[PBEsol] MgScAlO₄ (#160), (112̄0) slab, 6.5-Å-thick slab: ionization energy = 5.85 eV
[PBEsol] rocksalt hafnium monocarbide: DOS near EF (about ±0.2 eV) = 0.143 states/eV per atom
[r²SCAN+D3(BJ)-ATM] 3R-MoSe2 (R3m), P substituting for Se (site 1 of 2), under -0.75% of biaxial strain in the (0001) plane, 1 in 24: theoretical max. energy gap near EF = 0.935 eV, theoretical occupied-unoccupied gap = 0.000 eV [lab value: MoSe2 (3-layer polytype, R3m): optical gap 1.51 eV (nanostructure, 2 layers, photoluminescence)]
[PET-OMAD-S (machine-learned potential)] Zn4TeSSe2 (Cm): E_f = -0.61 eV/atom
[r2SCAN] Pt₂Bi₃Sb (#148): DOS near EF (about ±0.4 eV) = 0.290 states/eV per atom
[LDA] PtFe, thin film exposing the (110) face, ca. 8 Å thick: total magnetic moment per atom = 1.67 μB/atom
[rev-vdW-DF2] Mn₂PAsS₆ (#8), 2D form, 1 layer thick (remark: doubtful): ionization energy = 5.07 eV
[PBE] YNbO4 (P2/c), neutral F interstitial, 24-atom cell (remark: doubtful: the moment doesn't fit the electron count, so bands are partly filled on this k-mesh): theoretical max. energy gap near EF = 3.348 eV, theoretical occupied-unoccupied gap = 0.000 eV [lab value: undoped YNbO4 (monoclinic fergusonite, C2/c): band gap 4.55 eV (powder, UV-vis diffuse reflectance)]
[MACE-MPA-0 (machine-learned potential)] Mg3Zn2O5 (C2/m): E_f = -2.28 eV/atom
[PBEsol] RhCo (#187), neutral cobalt vacancy, biaxial ε∥ = +2% on (0001), 36 atoms/cell: DOS near EF (about ±0.4 eV) = 1.295 states/eV per atom, spin polarization near the Fermi level = -9.99 %, total spin magnetic moment of the cell = 41.65 μ_B, largest on-site spin moment = 1.963 μ_B
[PBEsol] Na₂NiO₂ (#12), substitutional gold on the nickel site, 1-in-7 replacement (remark: doubtful: it relaxed to a cell whose proportions differ from the given one's by over 8%): total spin magnetic moment of the cell = 1 μ_B, largest on-site spin moment = 0.370 μ_B
[PBE] 2H-ScCuO₂, neutral copper on the scandium site, 32-atom simulation cell: total spin magnetic moment of the cell = 1.999 μ_B, largest on-site spin moment = 0.709 μ_B
[PBE] MgLa₆In (#8): a = 13.16 angstrom, lattice parameter b = 3.751 angstrom, unit-cell parameter c = 12.38 angstrom
[r2SCAN] ScInAl₂O₆ (#146), neutral indium vacancy, 40-atom supercell, referenced to the pure elements: formation energy = 8.60 eV
[r²SCAN+D3(BJ)] ordered Hf₀.₇₅Ti₀.₂₅S₂ (#10): hole conductivity effective mass (directional harmonic mean) = 0.727 m_0
[HSE06] t-lanthanum orthovanadate, substitutional nitrogen on the oxygen site, x_N = 12.5% (remark: doubtful): theoretical max. energy gap near EF = 2.026 eV [lab value: undoped LaVO4 (monoclinic monazite, P21/c): band gap 3.5 eV (powder)]
[PBE] Ga2AlPAs2 (I-4m2), (100) surface, 4.0 Å film: ionization energy = 5.41 eV
[PBE+D3(BJ)] GaSe (P-6m2), sheet, 4 layers: electron affinity χ = 4.07 eV [lab value: GaSe (phase not stated): electron affinity 3.35 eV]
[r2SCAN] alpha-molybdenum diboride (#191), (101̄1) slab, 4.1-Å-thick slab: E_surf = 1.41 J/m²
[RPBE] Ba₃HfTi₂O₉ (#25), substitutional potassium on the barium site (site 1 of 2), 1-in-6 replacement: theoretical occupied-unoccupied gap = 0.000 eV
[PBEsol] CrFeSeTe (#156), (112̄0) slab, 7.7-Å-thick slab: work function Φ = 4.53 eV
[vdW-DF] WMoS₂Se₂ (#8), 2D form, 2-layer (remark: doubtful): CBM effective mass = 0.84 m_0
[PET-OMAD-S (machine-learned potential)] Zn₆S₄SeTe (#156), neutral sulfur vacancy (site 1 of 4), 36-atom supercell, referenced to the pure elements: formation energy = 3.88 eV
[r²SCAN+SOC] WZrSi₂ (#26), (010) slab, 5.0-Å-thick slab: theoretical band gap Eg = 0.00 eV
[PBEsol] In₂AlGaSb₄ (#111): cell volume per atom = 31.7 Å³ per atom
[PBE] distrontium copper trioxide (Sr₂CuO₃) (#71), (100) slab, 5.3-Å-thick slab: average nearest-neighbor distance ⟨dNN⟩ = 2.081 angstrom, separation of the film's two opposite outermost atomic planes = 3.743 angstrom, closest atom–atom distance = 1.957 angstrom
[PBEsol] SnSSe, neutral selenium on the sulfur site (site 2 of 3) in a sheet, 27-atom simulation cell: thickness excluding van der Waals radii = 3.292 angstrom, average nearest-neighbor outward relaxation at the defect site = 0.009 angstrom, largest host-atom relaxation distance = 0.023 angstrom
[r²SCAN+D4] MgZn3F8 (Immm), neutral Zn vacancy (site 1 of 2), 36-atom cell, from the pure elements (remark: doubtful: it includes the strain energy of another functional's geometry): formation energy = 9.05 eV
[PBE] GaAlNP (#17): crystallographic density Dx = 3.788 g/cm^3, average nearest-neighbor distance ⟨dNN⟩ = 2.085 angstrom, a = 4.977 angstrom, lattice parameter b = 4.981 angstrom, unit-cell parameter c = 5.011 angstrom, average distance between P and its 4 nearest neighbours = 2.306 angstrom
[HSE06] K₂TaAsO₆ (#225): theoretical band gap Eg = 3.29 eV
[PET-MAD-S 1.6 (machine-learned potential)] InAlPSb (#156): C44 = 22.57 GPa
[vdW-DF-cx] Hf₂TiVN₄ (#65) (remark: doubtful: it includes the strain energy of another functional's geometry): E_f = -1.94 eV/atom